Compound & Space group & Case & lab value & Functional & Volume [Å³/atom] \\
\hline
YRu2 & P63/mmc & - & - & DFT-PBEsol & 17 \\
hexagonal AlInO$_3$ & P6$_3$/mmc & - & - & r2SCAN+rVV10 & 11 \\
CsCl-type TmCd & Pm-3m & - & volume = 24.21 Å³/atom (diffraction) & DFT (r2SCAN) & 25 \\
orthorhombic AuSc$_2$ & Pnma & - & - & DFT (r2SCAN) & 21 \\
tetragonal Cu$_3$BSe$_4$ & I$\bar{4}$2m, no. 121 & - & - & DFT (r2SCAN) & 19 \\
tetragonal Cu$_2$InBSe$_4$ & I$\bar{4}$, no. 82 & - & - & HSE06+D3 & 20 \\
orthorhombic B$_4$Co$_5$Mg$_2$ & Pbam & - & - & DFT (r2SCAN) & 9 \\
SbPS4 & P-1 & - & volume = 25.58 Å³/atom (293 K, diffraction) & r2SCAN+rVV10 & 26 \\
trigonal cadmium metaarsenate & P-31m & - & volume = 10.91 Å³/atom (293 K, diffraction) & r2SCAN+rVV10 & 11 \\
MoAl31Bi16Sb16 & C2 & - & - & r2SCAN+rVV10 & 31 \\
orthorhombic HfPV & Pnma & - & - & DFT (r2SCAN) & 15 \\
monoclinic AuBiO$_2$ & P2$_1$/m & - & - & DFT (r2SCAN) & 18 \\
monoclinic Cu$_6$La & P2$_1$/c & - & volume = 15.26 Å³/atom (diffraction) & DFT (r2SCAN) & 15 \\
V3Cr4 & R3m & no spin & - & DFT (r2SCAN) & 12 \\
tetragonal HfSiV & P4/nmm & - & - & DFT (r2SCAN) & 16 \\
tetragonal Ag$_6$Mg$_3$Zn & P4mm & - & - & DFT (r2SCAN) & 17 \\
orthorhombic AsBiCd$_2$O$_6$ & Cmc2$_1$ & - & - & DFT-PBEsol & 14 \\
monoclinic Bi$_7$O$_{32}$Sb$_8$Sc & C2 & - & - & DFT (r2SCAN) & 13 \\
MgHgSe2 & I-42d & - & - & DFT (r2SCAN) & 28 \\
orthorhombic AlC$_2$Nb$_4$ & Cmcm & - & - & DFT-PBEsol & 14 \\
AgPb4 & Ccce & - & - & DFT (r2SCAN) & 29 \\
orthorhombic germanium monotelluride & Cmcm & - & GeTe (Fm-3m): volume = 26.81 Å³/atom (diffraction) & r2SCAN+D4 & 31 \\
tetragonal BePt$_2$Ta & P4/mmm & - & - & DFT (r2SCAN) & 14 \\
monoclinic Ca$_2$LaO$_6$Ta & Pc & - & - & DFT (r2SCAN) & 14 \\
monoclinic Hf$_2$Te & C2/m & - & - & DFT (r2SCAN) & 24 \\
rhombohedral Cl$_6$K$_4$Mg & R-3c & - & - & DFT (r2SCAN) & 28 \\
hexagonal BaPtSb & P-6m2 & - & - & DFT (r2SCAN) & 30 \\
dhcp lanthanum & P6$_3$/mmc & treated as non-magnetic & La (P63/mmc): volume = 37.42 Å³/atom (diffraction) & r2SCAN+rVV10 & 36 \\
rhombohedral B$_6$C$_3$CeTh$_2$ & R-3m & - & - & DFT (r2SCAN) & 12 \\
Bi2W2O9 & Pbcn & - & volume = 13.41 Å³/atom (298 K, diffraction) & r2SCAN+rVV10 & 13 \\
rhombohedral B$_2$K$_3$Pt$_7$ & R-3m & - & - & DFT (r2SCAN) & 17 \\
orthorhombic BSc$_4$Se$_3$ & Cmmm & - & - & DFT (r2SCAN) & 19 \\